A Ti atom occupying a Nb lattice site (site 2 of 3) in ordered Ta0.5Nb0.5C (P1) (on 1 of 6 sublattice sites) was studied in PBEsol, where its lattice constant a equals 3.136 Å, its lattice constant b equals 5.431 Å, its lattice constant c equals 8.293 Å, its mean distance from the doped site to its 6 nearest neighbours equals 2.200 Å and its change in volume per atom equals -0.764 %.

The (001) facet of ordered Hf0.4Ti0.6N (Immm) (15.3 Å slab) was studied in PBEsol, where its work function equals 3.62 eV.

tetragonal SrTiO3 (I4/mcm) was studied in PBE, where its lattice constant a equals 5.555 Å, its lattice constant c equals 7.893 Å, its density equals 5.003 g/cm³, its mean distance to the nearest neighbour equals 2.111 Å and its mean distance from Ti to its 6 nearest neighbours equals 1.972 Å. Measurements on it find a = 5.511, c = 7.796 Å (diffraction). Measurements on SrTiO3 (isometric, Pm-3m) find a density of 5.13 g/cm³ (single crystal).

The (100) facet of LaNiBP (P4/nmm) (8.1 Å slab) was studied in PBEsol, where its density of states within about 0.2 eV of the Fermi level equals 0.424 states/eV per atom.